Simulation summary

- Cu2O(SO4) (C2/m): optB88-vdW (remark: in its own antiferromagnetic order) magnetic moment 0.00 μB/atom [experimental value: CuS0.5O2.5 (alloy, C2/m): saturation moment per atom = 0.0575 μB (along b, 1.5 K, neutron diffraction)]
- A15 V₃Sn: BEEF-vdW magnetic moment 0.00 μB/atom
- GaMo₄S₈ (F4̄3m): LDA magnetic moment 0.07 μB/atom
- EuSe₂ (I4/mcm): rVV10 (remark: in its own antiferromagnetic order) magnetic moment 0.00 μB/atom [experimental value: saturation moment per atom = 2.333 μB (tetragonal, single crystal, in a saturating field, 2 K, isothermal magnetisation)]
- LuCo₃B₂ (P6/mmm): MS2 magnetic moment 0.04 μB/atom
- FeTe₂O₅Br (P2₁/c): RPBE (remark: it relaxed far from the starting structure; in its own antiferromagnetic order) magnetic moment 0.00 μB/atom
- hexagonal Mn₅Si₃ (P6₃/mcm): HSE06+D3 magnetic moment 1.93 μB/atom
- GdN (Fm3̄m): PBE+D3 magnetic moment 3.50 μB/atom [experimental value: saturation moment per atom = 3.3 μB (0 K)]
- Fe2B2O5 (P-1): LAK (remark: in its own antiferromagnetic order) magnetic moment 0.00 μB/atom
- CrSb₂ (Pnnm): vdW-DF-cx (remark: in its own antiferromagnetic order) magnetic moment 0.00 μB/atom [experimental value: CrSb2 (I4/mcm): saturation moment per atom = 0.4 μB (saturation moment)]
- post-perovskite CaIrO₃: B3LYP (remark: in its own antiferromagnetic order) magnetic moment 0.00 μB/atom [experimental value: saturation moment per atom = 0.008 μB (polycrystal, 5 K, SQUID magnetometry)]
- Ba2NiWO6 (Fm-3m): BEEF-vdW (remark: in its own antiferromagnetic order) magnetic moment 0.00 μB/atom
- L21 Mn₂VAl: revPBE magnetic moment 0.50 μB/atom [experimental value: saturation moment per atom = 0.485 μB (full Heusler, 5 K, magnetisation)]
- RuO2 (Pa-3): PBE+D3 magnetic moment 0.00 μB/atom
- Ba₂YCu₃O₇ (Pmmm): rVV10 magnetic moment 0.00 μB/atom
- TlAgSe2 (P-31m): vdW-DF-cx magnetic moment 0.00 μB/atom